| crystal | space group | case | experimental value | theory | remark | result |
|---|---|---|---|---|---|---|
| hexagonal Y$_{2}$ScAlO$_{6}$ | P$\bar{6}$m2 | at 1.5 GPa | - | GW (G0W0@PBE) | - | calculated direct band gap 5.482 eV |
| WBiI | P-6m2 | at 2 GPa | - | rev-vdW-DF2 | - | DOS within ~0.2 eV of E$_{F}$ 0.918 states/eV per atom |
| orthorhombic MgCdF$_{4}$ | Cmmm | ε$_{biax}$ = +1.5% in the (010) plane | - | PET-OMAD-S (machine-learned potential) | - | frequency of the lowest Γ-point optical mode (negative values denote imaginary frequencies) 51.42 1/cm |
| cubic PtCu | Pm$\bar{3}$m | - | - | PET-MAD-S 1.6 (machine-learned potential) | - | formation energy from the elements -0.13 eV atom⁻¹ |
| tetragonal Ba$_{2}$TiPbO$_{6}$ | P4/mmm | - | - | MACE-MPA-0 (machine-learned potential) | - | Hill-averaged shear modulus G$_{H}$ 73.32 GPa; Young's modulus (Voigt–Reuss–Hill average) 185.6 GPa; elastic stiffness coefficient c$_{11}$ 235.4 GPa; elastic stiffness coefficient c$_{12}$ 81.03 GPa; elastic stiffness coefficient c$_{13}$ 83.55 GPa; elastic stiffness coefficient c$_{33}$ 221.7 GPa |
| Ti5Al2C3 | R-3m | - | - | PBE | - | DOS within ~0.2 eV of E$_{F}$ 0.343 states/eV per atom |
| ilmenite CdSnO$_{3}$ | R$\bar{3}$ | ε$_{biax}$ = -1.5% in the (0001) plane | unstrained CdSnO3 (R-3): a = 5.453, c = 14.96 Å; unstrained CdSnO3 (perovskite type, Pnma): density 7.615 g/cm³ (X-ray cell volume) | PBEsol | - | a-axis lattice constant 5.411 Å; lattice parameter c 15.25 Å; ρ$_{calc}$ 7.193 g/cm³; mean nearest-neighbor separation 2.082 Å; distance from oxygen to the closest atom in its first coordination shell 2.048 Å; maximum first-shell O–neighbour separation r$_{max}$ 2.217 Å |
| monoclinic V$_{3}$CrO$_{8}$ | C2/m | - | - | PBE | - | magnetization M 0.42 μB per atom |
| ZnSiO3 | Imm2 | -1% uniaxial strain along [010] | - | PBE | - | directional harmonic mean hole mass ⟨1/m$_{h}$*⟩⁻¹ 0.967 m_e; energy difference ΔE with respect to the unstrained lattice 0.857 meV atom⁻¹; σ$_{uniaxial}$ (tensile > 0) -2.679 GPa |
| Zr3NbC4 | Pm-3m | - | - | PET-OMat-S (machine-learned potential) | - | volume 12.6 Å³ per atom |
| monoclinic ScAlN$_{2}$ | C2/m | - | - | PET-MAD-S 1.6 (machine-learned potential) | - | formation energy from the elements -1.73 eV atom⁻¹ |
| rock-salt CsBr | Fm-3m | - | a = 7.23 Å (β, rock-salt); CsBr (phase not stated): density 4.44 g/cm³ (cubic) | PBEsol | - | a-axis lattice constant 7.191 Å; ρ$_{calc}$ 3.801 g/cm³; mean nearest-neighbor separation 3.596 Å; distance from cesium to the closest atom in its first coordination shell 3.596 Å; maximum first-shell Cs–neighbour separation r$_{max}$ 3.596 Å |
| hexagonal ScPbPCl$_{2}$ | P$\bar{6}$m2 | - | - | rVV10 | without LO-TO splitting | highest phonon wavenumber at q = 0 (without LO–TO splitting) 393 1/cm |
| HfSnSe$_{2}$Te$_{2}$ | - | two-dimensional crystal, uniaxial strain of +4% in the sheet plane, transverse to the shortest primitive vector | - | PBE | - | DOS within ~0.2 eV of E$_{F}$ 0.197 states/eV per atom; energy difference ΔE with respect to the unstrained lattice 6.173 meV atom⁻¹; in-plane uniaxial stress (+ tensile, − compressive) 0.380 N/m |
| tetragonal CdZrO$_{2}$Br$_{2}$ | P4mm | lattice fixed to that of PbZrO$_{2}$Br$_{2}$ | - | PBE+D3(BJ) | - | effective mass of electrons 0.45 m_e |
| NaLiTe2 | P63/mmc | on the lattice of NaLiSe2 | - | optB88-vdW | - | calculated energy gap 0.17 eV |